hexagonal Pt3Re (space group P63/mmc) | SevenNet-0 (machine-learned potential) (remark: without LO-TO splitting) | highest zone-center phonon: 153 cm⁻¹
tetragonal Cu3Ag2Co2 (space group I4mm) | PET-OMat-S (machine-learned potential) (remark: without LO-TO splitting) | highest zone-center phonon: 245 cm⁻¹
tetragonal NiTi4 (space group I4/m) | EAM (force field) (remark: without LO-TO splitting) | highest zone-center phonon: 289 cm⁻¹
rhombohedral Ga2SeS (space group R3m) | rev-vdW-DF2 (remark: without LO-TO splitting) | highest zone-center phonon: 326 cm⁻¹; vs measured: GaSe0.5S0.5 (alloy, layered hexagonal, P63/mmc): highest zone-centre phonon 340 cm⁻¹ (Raman spectroscopy)
L12 Pt3Y (space group Pm-3m) | PET-MAD-S 1.6 (machine-learned potential) (remark: without LO-TO splitting) | highest zone-center phonon: 188 cm⁻¹
InAgSe2 (space group P-421m) | DFT (PBEsol) (remark: without LO-TO splitting) | highest zone-center phonon: 179 cm⁻¹; vs measured: InAgSe2 (I-42d): highest zone-centre phonon 219 cm⁻¹ (single crystal, polarised far-infrared reflectivity at room temperature)
triclinic C10H6N2O4 (space group P-1), pressure: 1.5 GPa | r2SCAN+D3(BJ) (remark: without LO-TO splitting) | highest zone-center phonon: 3296 cm⁻¹
trigonal Sn3SeTe2 (space group P-3m1), +0.5% uniaxial strain parallel to [0001] | r2SCAN meta-GGA (remark: without LO-TO splitting) | highest zone-center phonon: 140 cm⁻¹
SrSn2Se3 (space group Immm) | DFT (PBEsol) (remark: without LO-TO splitting) | highest zone-center phonon: 175 cm⁻¹
rhombohedral BiKF6 (space group R-3) | N12 (remark: without LO-TO splitting) | highest zone-center phonon: 536 cm⁻¹
orthorhombic Zn2Mo (space group Cmcm) | PET-OMat-S (machine-learned potential) (remark: without LO-TO splitting) | highest zone-center phonon: 236 cm⁻¹
monoclinic C13H11Br2N2Sb (space group Cm), pressure: 4 GPa | DFT (PBEsol) (remark: without LO-TO splitting) | highest zone-center phonon: 3118 cm⁻¹
Al8Ge (space group I4/mmm) | PET-MAD-S 1.6 (machine-learned potential) (remark: without LO-TO splitting) | highest zone-center phonon: 285 cm⁻¹
monoclinic C6Cl4S4 (space group P21/c) | HSE06+D3(BJ) (remark: without LO-TO splitting) | highest zone-center phonon: 1649 cm⁻¹
tetragonal CuCoAs (space group P4/nmm) | MACE-MPA-0 (machine-learned potential) (remark: without LO-TO splitting) | highest zone-center phonon: 220 cm⁻¹
rhombohedral GaAl (space group R-3m), ε_biax = -1% in the (0001) plane | r2SCAN meta-GGA (remark: doubtful: the k-mesh, or the interpolation on it, may be too coarse; without LO-TO splitting) | highest zone-center phonon: 273 cm⁻¹